- WMo2 (Fmmm): PBEsol bulk modulus B 295 GPa
- Ag2HfI6 (R-3): DD-r2SCANH calculated minimum direct band gap 2.975 eV
- NbMo2 (Cmmm): PBEsol DOS within ~0.2 eV of E$_F$ 0.522 states/eV per atom, modulus of rigidity (Hill average) 105.7 GPa, Hill Young's modulus E$_H$ 277.6 GPa, Drude ħω_p (rms average over x, y and z) 7.836 eV, ⟨ρλ⟩ (orientational average) 7.063 10⁻¹⁶ Ω m², Voigt-Reuss-Hill Poisson ratio ν$_{VRH}$ 0.313
- tetragonal KAuSe$_2$ (potassium gold selenide) (P4/mbm), under biaxial strain of -2% in the (100) plane: HSE06 (remark: without LO-TO splitting) highest phonon wavenumber at q = 0 (without LO–TO splitting) 239 cm-1 [experiment: unstrained KAuSe2 (P4/mbm): highest zone-centre phonon = 231 cm⁻¹ (far-infrared absorption)]
- FrCdCl3 (Pm-3m): r2SCAN (remark: without LO-TO splitting) highest phonon wavenumber at q = 0 (without LO–TO splitting) 220 cm-1
- orthorhombic intermetallic Ag$_4$Zn$_2$InGa (Cmmm): r2SCAN lattice parameter a 5.827 angstrom, lattice parameter b 7.905 angstrom, c 5.917 angstrom, mass per unit volume 9.099 g/cm^3, mean NN distance 2.857 angstrom
- tetragonal intermetallic IrAu$_3$ (I4/mmm): PBEsol ⟨ρλ⟩ (orientational average) 10.10 10⁻¹⁶ Ω m², ρλ perpendicular to the c-axis 9.653 10⁻¹⁶ Ω m², c-axis resistivity–mean free path product 11.12 10⁻¹⁶ Ω m², Voigt-Reuss-Hill Poisson ratio ν$_{VRH}$ 0.410, v$_L$ (polycrystal) 3.671 km s⁻¹, polycrystalline shear wave velocity 1.434 km s⁻¹
- CsRbMgSe2 (I-4m2): vdW-DF3-opt2 orientationally averaged effective hole mass (harmonic average) 2.763 m0
- orthorhombic intermetallic Nb$_2$Pt$_3$ (Immm): MACE-MPA-0 (machine-learned potential) softest optical mode frequency at q = 0 (negative if unstable) 69.20 cm-1
- CsKCaBrI3 (Imm2), on the lattice of CsRbCaBrI3: HSE06 (remark: without LO-TO splitting) highest phonon wavenumber at q = 0 (without LO–TO splitting) 203 cm-1
- tetragonal Cu2 Mg1 S4 Si1 (I-42m): PET-OMAD-S (machine-learned potential) bulk modulus B 81 GPa
- tetragonal intermetallic Ti$_4$LiAg (P4/mmm): BEEF-vdW average volume per atom 17.9 A^3/atom
- Mg4Co3PtSb4 (P-43m): r2SCAN mass per unit volume 7.067 g/cm^3, mean NN distance 2.595 angstrom, lattice parameter a 6.079 angstrom, mean bond length at the Co site for 8-fold coordination 2.613 angstrom, mean bond length at the Pt site for 8-fold coordination 2.698 angstrom
- cubic intermetallic Cu$_2$Sn (Fd-3m): LDA average volume per atom 14.8 A^3/atom
- monoclinic CuCdGaS$_3$ (copper cadmium gallium sulfide) (Cm): r2SCAN average volume per atom 20.7 A^3/atom
- tetragonal intermetallic MnFe$_2$Ni (I4/mmm), +2% (001) biaxial strain, out-of-plane dimension fixed: PET-OMat-S (machine-learned potential) softest optical mode frequency at q = 0 (negative if unstable) 184.5 cm-1